Computed values

formula & symmetry & case & theory & remark & result & experimental value \\
\hline
ThCl$_4$ & P2$_1$/c & no spin & r2SCAN+U+rVV10 & - & volume per atom 28.2 Å3/atom & ThCl4 (I41/amd): volume 26.98 Å³/atom (diffraction) \\
Li$_{22}$Cu$_4$O$_{13}$ & C2/m & - & the RPA on the volume (on r2SCAN's orbitals) & - & volume in the random-phase approximation 8.79 Å3/atom & - \\
Cu3RuO5 & P-1 & - & r²SCAN & the magnetic order is undecided & largest site-resolved magnetic moment 1.15 μ_B; magnetic polarization J 0.00 T; magnitude of the spin polarization at the Fermi level 0.00 %; lowest energy among non-FM spin configurations, referenced to FM -41 meV per magnetic atom & - \\
Cr$_5$Sn & P-3m1 & - & GGA-PBEsol & - & enthalpy of formation 0.20 eV atom⁻¹ & - \\
ZnHfO$_3$ & Pca2$_1$ & - & r²SCAN & - & volume per atom 11.4 Å3/atom & - \\
InAl2TiO6 & Pna21 & - & r2SCAN+U & - & density 4.83 g/cm^3; E$_{hull}$ (compound itself excluded from the hull) 87 meV atom⁻¹ & - \\
KNbMoO$_6$ & Cc & - & r2SCAN+rVV10 & - & computed band-gap energy 3.13 eV & - \\
Au2O & Pn-3m & - & r²SCAN & - & enthalpy of formation 0.06 eV atom⁻¹ & - \\
ordered Sc$_{0.75}$Al$_{0.25}$N & P6$_3$mc & - & r²SCAN & - & magnetization M 0.00 μB per atom & - \\
cubic LaCoO3 & Pm-3m & - & r²SCAN & the crystal is unstable & exothermicity of the O$_2$ uptake reaction 1.44 eV per molecule & - \\
blossite (Cu$_2$V$_2$O$_7$) & - & - & r2SCAN+U & - & maximum altermagnetic spin splitting 0.11 eV; average AM spin splitting 0.015 eV; stabilization energy of the best altermagnetic state over the best non-altermagnetic state 2.2 meV per magnetic atom & - \\
Sr$_2$Zn$_2$SiN$_4$ & Pnma & - & r²SCAN & - & magnetization M 0.00 μB per atom & - \\
Sb$_2$O$_3$F$_4$ & C2/c & (100) slab & r²SCAN & - & surface energy σ 0.05 J/m^2 & - \\
Mg3VN2Se2 & P21/c & - & r2SCAN+rVV10 & the magnetic order is undecided & largest site-resolved magnetic moment 0.79 μ_B; magnetic polarization J 0.10 T; lowest energy among non-FM spin configurations, referenced to FM 0.0 meV per magnetic atom & - \\
Ba3Sc2P4 & Pnnm & - & r²SCAN & - & density 3.64 g/cm^3; E$_{hull}$ (compound itself excluded from the hull) 86 meV atom⁻¹; atomisation energy per atom 4.45 eV atom⁻¹ & - \\
CsK$_2$As & Fm-3m & (111) slab & r2SCAN+rVV10 & - & ionization energy 1.82 eV & - \\
rock-salt LiBr & Fm-3m & - & r²SCAN & - & enthalpy of formation -1.74 eV atom⁻¹ & formation enthalpy -350 kJ/mol (cubic) \\
YNi$_2$Au$_3$ & Pc & - & r²SCAN & - & enthalpy of formation -0.44 eV atom⁻¹ & - \\
FeSc$_2$RuTe$_6$ & P4/mmm & - & r2SCAN+rVV10 & - & volume per atom 24.4 Å3/atom & - \\
orthorhombic perovskite BiInO$_3$ & Pna2$_1$ & (001) slab & r²SCAN & may be polar & surface energy σ 0.90 J/m^2 & - \\
Ba3Lu2Bi2O11 & R-3m & - & r2SCANh & - & volume per atom 18.9 Å3/atom & - \\
GaAlV4O8 & I-4m2 & - & r2SCAN+U & - & largest site-resolved magnetic moment 1.82 μ_B; magnetic polarization J 0.00 T; lowest energy among non-FM spin configurations, referenced to FM -182 meV per magnetic atom & - \\
BaIn$_2$Ge$_6$As$_2$ & P-3m1 & (10-13) slab & r²SCAN & - & surface energy σ 0.70 J/m^2 & - \\
Ta$_2$NiO$_4$Se$_2$ & Pm & - & r2SCAN+rVV10 & the magnetic order is undecided & largest site-resolved magnetic moment 1.29 μ_B; magnetic polarization J 0.04 T; magnitude of the spin polarization at the Fermi level 7 % & - \\